crystal & space group & case & functional & remark & result & measured \\
\hline
Pd4Au3Al & I4/mmm & - & r²SCAN & - & net moment 0.00 μB/atom & - \\
Zn2Al4Si5O18 & Cccm & temperature: 300, mass of: Zn, mass: 24.3 & Boltzmann equation in r2SCAN, with Zn's mass set to 24.3 & - & mean width of the phonons, as a share of their frequency, at 300 K by the Boltzmann equation in r2SCAN, with one element's mass changed 2.06 %; share of the lattice thermal conductivity that is tunnelling between modes at 300 K by the Boltzmann equation in r2SCAN, with one element's mass changed 20.31 %; share of the heat-carrying phonons' scattering that is by four-phonon collisions at 300 K by the Boltzmann equation in r2SCAN, with one element's mass changed 11.0 %; free path beyond which half of the heat is carried at 300 K by the Boltzmann equation in r2SCAN, with one element's mass changed 42.3 nm & - \\
YCu4P2 & C2/c & no spin & r²SCAN & - & density 6.70 g/cm³; cohesive energy 4.35 eV/atom; states at Fermi level 0.145 per eV per atom & - \\
Sc2TiO5 & Cmc21 & - & r2SCANh & - & net moment 0.00 μB/atom & - \\
NaZn2GaTe4 & I-42m & - & r²SCAN & - & bulk modulus 39 GPa & - \\
Ti2C & Fd-3m & - & isotropic Eliashberg theory in r2SCAN & - & superconducting temperature by isotropic Eliashberg theory in r2SCAN 0.0 K & - \\
CuGe2As3 & Cc & compare: mixture & RPBE against the same mixture relaxed again & - & energy in RPBE above the mixture of its competing phases 27 meV per atom & - \\
Zn2Al2S5 & C2 & - & r²SCAN & - & energy of formation -1.14 eV/atom & - \\
TiSnS2 & R-3m & (0001) surface & r²SCAN & - & surface energy 0.30 J/m2 & - \\
Zn2GeO4 & R-3 & - & r²SCAN & - & theoretical Kane energy of the transition across the least direct gap 0.00 eV & - \\
CaAg4Al & Cmmm & - & phonons alone in r2SCAN, at 300 K & - & mean free path of electrons at 300 K in r2SCAN, with any correction for spin-orbit coupling 12.1 nm; phonon-limited resistivity at 300 K in r2SCAN, with any correction for spin-orbit coupling 9.84 μΩ cm & - \\
HfTi2N & C2/m & (001) surface & r²SCAN & - & surface energy 2.35 J/m2 & - \\
Cr4SnSe8 & F-43m & - & r²SCAN & the magnetic order is undecided & net moment 0.92 μB/atom & - \\
MgGa2GeN4 & I-42m & (110) slab & r²SCAN & - & surface energy 1.99 J/m2 & - \\
Y3Cu6Sn5 & Immm & - & phonons alone in r2SCAN, at 300 K & - & mean free path of electrons at 300 K in r2SCAN 9.8 nm & - \\
ordered CdTe0.75Se0.25 & Pmm2 & - & HSE06, with r2SCAN's spin-orbit correction & - & theoretical band gap in the photodiode 1.18 eV & - \\
ordered Mg0.5Hg0.5SiAs2 & I-4 & - & r²SCAN & - & density 5.09 g/cm³; energy above competing phases 17 meV/atom; cohesive energy 3.11 eV/atom & - \\
KPd4Tl6 & I-42m & - & r²SCAN & - & energy of formation -0.21 eV/atom & - \\
Sr2CoAl8 & P4/mmm & - & r²SCAN & - & energy of formation -0.07 eV/atom & - \\
SrW4O12 & Im-3m & temperature: 300, grain: 20, mass of: Sr, mass: 1.0 & Boltzmann equation in r2SCAN, with Sr's mass set to 1 & without scattering by electrons; metallic, and in good metals electrons carry most of the heat; the lattice part leaves out scattering by electrons, so may be too high & lattice thermal conductivity along b at 300 K by the Boltzmann equation in r2SCAN, with one element's mass changed 28.91 W/(m K); lattice thermal conductivity along c at 300 K by the Boltzmann equation in r2SCAN, with one element's mass changed 28.91 W/(m K); mean lattice thermal conductivity in grains of 20 nm at 300 K by the Boltzmann equation in r2SCAN, with one element's mass changed 10.97 W/(m K) & - \\
rhombohedral CsPbF3 & - & - & r²SCAN & - & volume 22.1 Å³/atom & volume 21.84 Å³/atom (diffraction) \\
ZrNiSn half-Heusler & - & (111) slab, no spin & r2SCAN+rVV10 & - & surface energy 2.12 J/m2 & - \\
BaAu2GeSe4 & C2221 & - & r2SCAN+rVV10 & - & bulk modulus 35 GPa & - \\
Th2SI2 & R-3m & - & optB88-vdW & - & volume 32.3 Å³/atom & - \\